Computed values

titanium mononitride was studied in DFT-PBE, where its mean density of states in a window of roughly ±0.2 eV centred on E_F equals 0.426 states/eV per atom and its average band velocity magnitude at E_F equals 6.993 10⁵ m/s.

Within MACE-MPA-0 (machine-learned potential), TiCo2Al3 in #164 is found to have a lowest optical phonon frequency at Γ (imaginary shown as negative) of 77.70 cm^-1.

PbGe2Te3 in #71 was studied in DFT-PBEsol, where its formation energy equals -0.2 eV/atom.

Within HSE06@PBE, β-GaS in P63/mmc (+3% biaxial strain in the (0001) plane) is found to have a computed E_g (direct) of 1.780 eV. Measurements on unstrained GaS (P63/mmc) find a smallest direct gap of 3.05 eV.